With PET-OMAD-S (machine-learned potential), we obtain for SnCaSe2 (No. 166) (remark: doubtful) a Tr(κ_L)/3 at 300 K of 1.939 W m⁻¹ K⁻¹, an in-plane (⊥ c) lattice thermal conductivity at 300 K of 1.834 W m⁻¹ K⁻¹, a c-axis lattice thermal conductivity at 300 K of 2.150 W m⁻¹ K⁻¹ and a mean κ_lat of the monoisotopic crystal at T = 300 K of 1.960 W m⁻¹ K⁻¹.
With PET-OMat-S (machine-learned potential), we obtain for alumina (No. 36) a Tr(κ_L)/3 at 300 K of 29.47 W m⁻¹ K⁻¹ and a mean κ_lat of the monoisotopic crystal at T = 300 K of 29.53 W m⁻¹ K⁻¹. Experimentally, Al2O3 (alumina) has a thermal conductivity of 30 W/(m K) (ceramic, 298 K).
With PET-OMAD-S (machine-learned potential), we obtain for Ga3NO3 (No. 166) a Tr(κ_L)/3 at 300 K of 14.32 W m⁻¹ K⁻¹, an in-plane (⊥ c) lattice thermal conductivity at 300 K of 12.83 W m⁻¹ K⁻¹, a c-axis lattice thermal conductivity at 300 K of 17.31 W m⁻¹ K⁻¹ and a mean κ_lat of the monoisotopic crystal at T = 300 K of 14.53 W m⁻¹ K⁻¹.
With DFT (r2SCAN), we obtain for ZnMg4O5 (No. 71) (external pressure of 6 GPa) a Tr(κ_L)/3 at 300 K of 27.46 W m⁻¹ K⁻¹ and a mean κ_lat of the monoisotopic crystal at T = 300 K of 28.91 W m⁻¹ K⁻¹.
Calculations on Li3NaS2 (No. 115) with PET-MAD-S 1.6+D3(BJ) (machine-learned potential) yield a Tr(κ_L)/3 at 300 K of 3.536 W m⁻¹ K⁻¹, an in-plane (⊥ c) lattice thermal conductivity at 300 K of 3.993 W m⁻¹ K⁻¹, a c-axis lattice thermal conductivity at 300 K of 2.623 W m⁻¹ K⁻¹ and a mean κ_lat of the monoisotopic crystal at T = 300 K of 3.580 W m⁻¹ K⁻¹.
With DFT (PBEsol), we obtain for HgCdTe2 (No. 115) ((1+1) SL) (remark: doubtful: two programs disagree under PBEsol) a Tr(κ_L)/3 at 300 K of 1.845 W m⁻¹ K⁻¹, an in-plane (⊥ c) lattice thermal conductivity at 300 K of 1.900 W m⁻¹ K⁻¹ and a mean κ_lat of the monoisotopic crystal at T = 300 K of 1.854 W m⁻¹ K⁻¹.
With DFT (r2SCAN), we obtain for Mg4SnGeO8 (F-43m) a Tr(κ_L)/3 at 300 K of 19.00 W m⁻¹ K⁻¹ and a mean κ_lat of the monoisotopic crystal at T = 300 K of 19.56 W m⁻¹ K⁻¹.
Calculations on 2H-silver aluminate ([1-100] axis strained uniaxially by +0.75%) with PET-OMAD-S+D3(BJ) (machine-learned potential) yield a Tr(κ_L)/3 at 300 K of 45.36 W m⁻¹ K⁻¹, an in-plane (⊥ c) lattice thermal conductivity at 300 K of 49.60 W m⁻¹ K⁻¹, a c-axis lattice thermal conductivity at 300 K of 36.88 W m⁻¹ K⁻¹ and a mean κ_lat of the monoisotopic crystal at T = 300 K of 45.93 W m⁻¹ K⁻¹.
With PET-OMAD-S (machine-learned potential), we obtain for Zn5SSe4 (R3m) a Tr(κ_L)/3 at 300 K of 14.11 W m⁻¹ K⁻¹, an in-plane (⊥ c) lattice thermal conductivity at 300 K of 15.18 W m⁻¹ K⁻¹, a c-axis lattice thermal conductivity at 300 K of 11.97 W m⁻¹ K⁻¹ and a mean κ_lat of the monoisotopic crystal at T = 300 K of 14.65 W m⁻¹ K⁻¹.
Calculations on GeSiC2 (No. 115) (external pressure of 8 GPa) with PET-OMAD-S (machine-learned potential) yield a Tr(κ_L)/3 at 300 K of 241.1 W m⁻¹ K⁻¹, an in-plane (⊥ c) lattice thermal conductivity at 300 K of 257.9 W m⁻¹ K⁻¹, a c-axis lattice thermal conductivity at 300 K of 207.7 W m⁻¹ K⁻¹ and a mean κ_lat of the monoisotopic crystal at T = 300 K of 422.7 W m⁻¹ K⁻¹.
Calculations on magnesium peroxide (No. 58) with PET-MAD-S 1.6 (machine-learned potential) yield a Tr(κ_L)/3 at 300 K of 39.02 W m⁻¹ K⁻¹ and a mean κ_lat of the monoisotopic crystal at T = 300 K of 41.05 W m⁻¹ K⁻¹.
Calculations on Cu2ZnGeS2Se2 (Fmm2) with PET-MAD-S 1.6 (machine-learned potential) yield a Tr(κ_L)/3 at 300 K of 5.826 W m⁻¹ K⁻¹ and a mean κ_lat of the monoisotopic crystal at T = 300 K of 5.900 W m⁻¹ K⁻¹.
Calculations on chalcopyrite BeSiAs2 (I-42d) with PET-OMAD-S (machine-learned potential) yield a Tr(κ_L)/3 at 300 K of 99.95 W m⁻¹ K⁻¹, an in-plane (⊥ c) lattice thermal conductivity at 300 K of 98.93 W m⁻¹ K⁻¹, a c-axis lattice thermal conductivity at 300 K of 102.0 W m⁻¹ K⁻¹ and a mean κ_lat of the monoisotopic crystal at T = 300 K of 100.7 W m⁻¹ K⁻¹.
With PET-OMat-S+D3(BJ) (machine-learned potential), we obtain for wurtzite gallium nitride a Tr(κ_L)/3 at 300 K of 221.8 W m⁻¹ K⁻¹, an in-plane (⊥ c) lattice thermal conductivity at 300 K of 222.9 W m⁻¹ K⁻¹, a c-axis lattice thermal conductivity at 300 K of 219.5 W m⁻¹ K⁻¹ and a mean κ_lat of the monoisotopic crystal at T = 300 K of 294.2 W m⁻¹ K⁻¹. Experimentally, GaN (P63mc) has a thermal conductivity of 2.4 W/(cm K), a thermal conductivity of 2 W/(cm K), or 200 W/(m K) (single crystal, 1e+18 carriers per cm³, in the basal plane, 298 K, n-type, laser flash) and a thermal conductivity of 2 W/(cm K) (single crystal, 1e+18 carriers per cm³, along c, 298 K, n-type, laser flash).
With PET-MAD-S 1.6 (machine-learned potential), we obtain for rutile tin dioxide (No. 136) a Tr(κ_L)/3 at 300 K of 42.94 W m⁻¹ K⁻¹, an in-plane (⊥ c) lattice thermal conductivity at 300 K of 36.15 W m⁻¹ K⁻¹, a c-axis lattice thermal conductivity at 300 K of 56.50 W m⁻¹ K⁻¹ and a mean κ_lat of the monoisotopic crystal at T = 300 K of 45.47 W m⁻¹ K⁻¹. Measurements on it find a thermal conductivity of 30.3 W/(m K) (ceramic, 311 K, 98% SnO2, bulk density 6.62 g/cm3), a thermal conductivity of 55 W/(m K) (rutile, in the basal plane) and a thermal conductivity of 51.4 W/(m K) (tetragonal, single crystal, along c, 298 K, laser flash).
With DFT (r2SCAN), we obtain for Al2GaN3 (No. 71) (remark: doubtful: two programs disagree under PBEsol) a Tr(κ_L)/3 at 300 K of 26.78 W m⁻¹ K⁻¹ and a mean κ_lat of the monoisotopic crystal at T = 300 K of 26.98 W m⁻¹ K⁻¹.
Calculations on 2H-silver gallium oxide with DFT (PBEsol) yield a Tr(κ_L)/3 at 300 K of 22.52 W m⁻¹ K⁻¹, an in-plane (⊥ c) lattice thermal conductivity at 300 K of 20.16 W m⁻¹ K⁻¹, a c-axis lattice thermal conductivity at 300 K of 27.24 W m⁻¹ K⁻¹ and a mean κ_lat of the monoisotopic crystal at T = 300 K of 22.82 W m⁻¹ K⁻¹.
With DFT (PBEsol), we obtain for AgAsSe (No. 62) (remark: doubtful) a Tr(κ_L)/3 at 300 K of 1.025 W m⁻¹ K⁻¹ and a mean κ_lat of the monoisotopic crystal at T = 300 K of 1.028 W m⁻¹ K⁻¹.
Calculations on strontium zinc oxide (No. 62) with PET-OMAD-S (machine-learned potential) yield a Tr(κ_L)/3 at 300 K of 4.024 W m⁻¹ K⁻¹ and a mean κ_lat of the monoisotopic crystal at T = 300 K of 4.059 W m⁻¹ K⁻¹.
Calculations on AlIn2As2Sb (No. 119) (external pressure of 6 GPa) with PET-MAD-S 1.6 (machine-learned potential) yield a Tr(κ_L)/3 at 300 K of 7.443 W m⁻¹ K⁻¹, an in-plane (⊥ c) lattice thermal conductivity at 300 K of 8.700 W m⁻¹ K⁻¹ and a mean κ_lat of the monoisotopic crystal at T = 300 K of 7.461 W m⁻¹ K⁻¹.
With DFT (r2SCAN), we obtain for CaZnSi2N4 (I-4) a Tr(κ_L)/3 at 300 K of 7.707 W m⁻¹ K⁻¹, an in-plane (⊥ c) lattice thermal conductivity at 300 K of 8.072 W m⁻¹ K⁻¹, a c-axis lattice thermal conductivity at 300 K of 6.976 W m⁻¹ K⁻¹ and a mean κ_lat of the monoisotopic crystal at T = 300 K of 7.809 W m⁻¹ K⁻¹.
Calculations on GeSi4C4Sn (No. 82) ([001] axis strained uniaxially by +0.75%) with PET-OMat-S+D3(BJ) (machine-learned potential) yield a Tr(κ_L)/3 at 300 K of 72.92 W m⁻¹ K⁻¹, an in-plane (⊥ c) lattice thermal conductivity at 300 K of 74.75 W m⁻¹ K⁻¹, a c-axis lattice thermal conductivity at 300 K of 69.27 W m⁻¹ K⁻¹ and a mean κ_lat of the monoisotopic crystal at T = 300 K of 82.69 W m⁻¹ K⁻¹.
Calculations on AlB2N2P (No. 119) (external pressure of 10 GPa) with PET-OMat-S (machine-learned potential) yield a Tr(κ_L)/3 at 300 K of 91.06 W m⁻¹ K⁻¹, an in-plane (⊥ c) lattice thermal conductivity at 300 K of 97.32 W m⁻¹ K⁻¹, a c-axis lattice thermal conductivity at 300 K of 78.55 W m⁻¹ K⁻¹ and a mean κ_lat of the monoisotopic crystal at T = 300 K of 93.67 W m⁻¹ K⁻¹.
With DFT (PBEsol), we obtain for Mg2SeS (No. 26) a Tr(κ_L)/3 at 300 K of 10.60 W m⁻¹ K⁻¹ and a mean κ_lat of the monoisotopic crystal at T = 300 K of 11.10 W m⁻¹ K⁻¹.
Calculations on cubic perovskite potassium zinc fluoride with PET-MAD-S 1.6 (machine-learned potential) yield a Tr(κ_L)/3 at 300 K of 3.451 W m⁻¹ K⁻¹ and a mean κ_lat of the monoisotopic crystal at T = 300 K of 3.464 W m⁻¹ K⁻¹. When it is measured, the thermal conductivity is 5.5 W/(m K) (295 K).
With PET-MAD-S 1.6+D3(BJ) (machine-learned potential), we obtain for rock-salt BaTe (Fm-3m) (+0.75% biaxial strain in the (001) plane) a Tr(κ_L)/3 at 300 K of 8.127 W m⁻¹ K⁻¹, an in-plane (⊥ c) lattice thermal conductivity at 300 K of 7.763 W m⁻¹ K⁻¹, a c-axis lattice thermal conductivity at 300 K of 8.854 W m⁻¹ K⁻¹ and a mean κ_lat of the monoisotopic crystal at T = 300 K of 8.353 W m⁻¹ K⁻¹.
Calculations on rutile MgF2 (P42/mnm) with PET-MAD-S 1.6 (machine-learned potential) yield a Tr(κ_L)/3 at 300 K of 22.45 W m⁻¹ K⁻¹, an in-plane (⊥ c) lattice thermal conductivity at 300 K of 18.67 W m⁻¹ K⁻¹, a c-axis lattice thermal conductivity at 300 K of 30.01 W m⁻¹ K⁻¹ and a mean κ_lat of the monoisotopic crystal at T = 300 K of 22.82 W m⁻¹ K⁻¹. Experiment gives it a thermal conductivity of 0.151 W/(cm K), or 15.1 W/(m K) (293 K), a thermal conductivity of 21 W/(m K) (single crystal, in the basal plane) and a thermal conductivity of 30 W/(m K) (single crystal, along c).
With DFT (r2SCAN), we obtain for gallium tantalate (No. 65) (remark: doubtful) a Tr(κ_L)/3 at 300 K of 15.90 W m⁻¹ K⁻¹ and a mean κ_lat of the monoisotopic crystal at T = 300 K of 15.94 W m⁻¹ K⁻¹.
Calculations on zinc-blende gallium antimonide with DFT (r2SCAN) yield a Tr(κ_L)/3 at 300 K of 38.10 W m⁻¹ K⁻¹ and a mean κ_lat of the monoisotopic crystal at T = 300 K of 39.09 W m⁻¹ K⁻¹. When GaSb (F-43m) is measured, the thermal conductivity is 0.35 W/(cm K) (cubic, 298 K).
With PET-MAD-S 1.6 (machine-learned potential), we obtain for Ga6P2As3Sb (No. 156) a Tr(κ_L)/3 at 300 K of 20.99 W m⁻¹ K⁻¹, an in-plane (⊥ c) lattice thermal conductivity at 300 K of 24.47 W m⁻¹ K⁻¹, a c-axis lattice thermal conductivity at 300 K of 14.04 W m⁻¹ K⁻¹ and a mean κ_lat of the monoisotopic crystal at T = 300 K of 21.44 W m⁻¹ K⁻¹.
With DFT (r2SCAN), we obtain for GaZn2AgTe4 (No. 121) (remark: doubtful) a Tr(κ_L)/3 at 300 K of 4.888 W m⁻¹ K⁻¹ and a c-axis lattice thermal conductivity at 300 K of 4.769 W m⁻¹ K⁻¹.
With PET-MAD-S 1.6 (machine-learned potential), we obtain for silicon (No. 206) ([111] axis strained uniaxially by +2.4%) (remark: metallic, and in good metals electrons carry most of the heat; the lattice part leaves out scattering by electrons, so may be too high) a Tr(κ_L)/3 at 300 K of 35.59 W m⁻¹ K⁻¹, an in-plane (⊥ c) lattice thermal conductivity at 300 K of 34.15 W m⁻¹ K⁻¹, a c-axis lattice thermal conductivity at 300 K of 38.47 W m⁻¹ K⁻¹ and a mean κ_lat of the monoisotopic crystal at T = 300 K of 36.80 W m⁻¹ K⁻¹. In experiments on unstrained Si (Ia-3), the thermal conductivity is 20 W/(m K) (polycrystal, 300 K, measured total).